Simulation summary

r2SCAN predicts that RbLiCd3O4 (Cm) ([010] axis strained uniaxially by +1%) has a mean atomic volume of 15.5 Å^3/atom.
LDA predicts that Sr2BiNbO6 (R-3) has a harmonic average of the effective mass of holes over crystal directions of 0.420 m0.
PBEsol gives SnS2 (P21) a mean atomic volume of 28.4 Å^3/atom.
MACE-MPA-0 (machine-learned potential) gives YNiZnSi2 (I-4m2) a stiffness matrix element C44 of 79.38 GPa, a VRH Poisson's ratio of 0.251, an aggregate compressional wave velocity V_P of 6.126 km s⁻¹, a polycrystalline transverse sound velocity of 3.534 km s⁻¹ and a Debye temperature (elastic) of 463.1 K.
r2SCAN predicts that BaAs (P-6m2) has an isotropic shear modulus μ (Hill approximation) of 16.77 GPa, a polycrystalline Young's modulus (Hill) of 43.30 GPa, a stiffness matrix element C11 of 66.41 GPa, a stiffness matrix element C12 of 38.83 GPa and a stiffness matrix element C13 of 13.60 GPa.
HSE06 gives ordered Al0.5Ga1.5S2Te (Cm) (remark: doubtful) a conduction-band effective mass of 0.41 m0.
PBEsol predicts that MgLaCu2Ge2 (P-3m1) has a ρ(300 K) of 22.5 μΩ-cm.
r²SCAN+SOC gives ordered In0.5Ga0.25Al0.25Sb0.5P0.5 (P1) a harmonic average of the effective mass of holes over crystal directions of 0.142 m0 and a mixing enthalpy with respect to I-4 In2GaAlP4 and I-4 In2GaAlSb4 of 31.19 meV/atom.
mBJ predicts that GeBiO2I (I4mm) has a harmonic average of the effective mass of holes over crystal directions of 1.160 m0 and a median energy of optical transitions of 5.753 eV.
r²SCAN+SOC predicts that ZrAuGe (P-6m2) has a density of states within about 0.4 eV of the Fermi energy of 0.456 states/eV per atom.
HSE06 predicts that YSc3Al2N6 (P2/m) has a calculated electronic band gap of 1.39 eV.
PBEsol+SOC predicts that BaMn2Sn2 (I4/mmm) (applied [100]–[001] shear of +2.25%) has a density of states within about 0.2 eV of the Fermi energy of 0.386 states/eV per atom, a largest single-site spin moment (m_max) of 3.731 Bohr magnetons and a magnitude of the largest atomic orbital magnetic moment of 0.016 Bohr magnetons.
RPA@r²SCAN gives Cs2KIrH6 (Fm-3m) a formation energy of -0.38 eV atom⁻¹.
HSE06 gives Ti2NbV2Fe (C2/m) (-3% equibiaxial strain in (100)) an elastic strain energy of 26.13 meV/atom and a mean in-plane normal stress in the tension-positive convention of -9.703 GPa.
WC predicts that ordered In0.4Ga0.2Al0.4N (Cm) (remark: doubtful: it includes the strain energy of another functional's geometry) has a formation energy of -0.83 eV atom⁻¹.
In experiments on Cs2NaInCl6 (Fm-3m), the optical gap is 4.9 eV (powder, UV-vis absorption). HSE06 gives elpasolite Cs2NaInCl6 a calculated electronic band gap of 4.52 eV.
r2SCAN gives LiGaS2 (I-42d) a harmonic average of the effective mass of holes over crystal directions of 0.624 m0.
LAK gives ScSbO3 (R3m) a conduction-band effective mass of 0.61 m0.
LDA gives orthorhombic Ti3Sn a density of states within about 0.2 eV of the Fermi energy of 0.987 states/eV per atom.
OFR2 gives HfVAl2 (I4/mmm) a density of states within about 0.2 eV of the Fermi energy of 0.563 states/eV per atom and an average Fermi velocity of 4.091 10⁵ m/s.
LDA predicts that ordered In0.5Al0.5Se (R3m) has a formation energy of -0.62 eV atom⁻¹.
r2SCAN predicts that NaHgSe (C2/m) has an ε(0) of 10.0.
MACE-MPA-0 (machine-learned potential) gives K3ScCl6 (R-3) (+0.8% uniaxial strain along [0001]) a lowest zone-center optical phonon frequency (negative if imaginary) of 44.69 cm^-1.
PET-OMat-S (machine-learned potential) gives LaAlSe2 (Pmn21) a lowest zone-center optical phonon frequency (negative if imaginary) of 59.17 cm^-1.
HSE06 predicts that HfZrSn2Te8 (I-4m2) has a density of states within about 0.4 eV of the Fermi energy of 0.227 states/eV per atom.
B3LYP predicts that RbVI3 (P63/mmc) (remark: not the ground state) has a calculated electronic band gap of 3.62 eV.
PET-OMat-S (machine-learned potential) predicts that ordered Cs0.5Rb0.5CaSb (P4mm) has an isotropic shear modulus μ (Hill approximation) of 8.85 GPa, a polycrystalline Young's modulus (Hill) of 22.64 GPa, a stiffness matrix element C11 of 34.47 GPa, a stiffness matrix element C12 of 5.47 GPa, a stiffness matrix element C13 of 11.92 GPa and a stiffness matrix element C33 of 26.53 GPa.
PBEsol predicts that ScGaF6 (R-3) has a calculated electronic band gap of 6.59 eV.
PET-OMat-S (machine-learned potential) predicts that LaPtSn2Si (I4mm) has a lowest zone-center optical phonon frequency (negative if imaginary) of 67.35 cm^-1.
PBEsol gives CrMo2Fe6Si3 (Immm) a cell length a of 4.066 Å, a b lattice parameter of 5.480 Å, a c of 12.19 Å, a volumetric mass density of 8.109 g/cm3 and a mean nearest-neighbour distance of 2.425 Å.
r2SCAN gives AuMnO2 (C2/m) (remark: not the ground state; doubtful: the gap is so narrow that the bands may be crossed or inverted) a calculated electronic band gap of 0.06 eV.
r²SCAN+rVV10 gives ordered AlAs0.5Sb0.5 (P3m1) (-1% equibiaxial strain in (0001)) a mean atomic volume of 25.5 Å^3/atom.